| compound | symmetry | case | method | result | experimental value |
|---|---|---|---|---|---|
| NaCaLaF6 | P3 | -2% biaxial strain in the (0001) plane | r2SCAN | mean atomic volume 13.0 Å3/atom | - |
| AgAl$_2$IS$_3$ | No. 8 | - | r2SCAN | ΔH$_f$ -1.00 eV per atom | - |
| Y-Cu-Ga compound YCuGa$_5$ | No. 123 | - | r2SCAN | lowest optical phonon frequency at Γ (imaginary shown as negative) 61.72 cm-1 | - |
| θ-TaN | P-6m2 | - | r2SCAN | unit-cell parameter a 2.936 Å; lattice constant c 2.885 Å; ρ$_{calc}$ 15.03 g/cc; nearest-neighbor distance averaged over all atoms 2.226 Å; shortest center-to-vertex distance in the Ta coordination polyhedron 2.226 Å; distance from tantalum to the furthest atom in its first coordination sphere 2.226 Å | a = 2.938, c = 2.883 Å (diffraction); TaN (ε, hexagonal, P-62m): density = 13800 kg/m³ |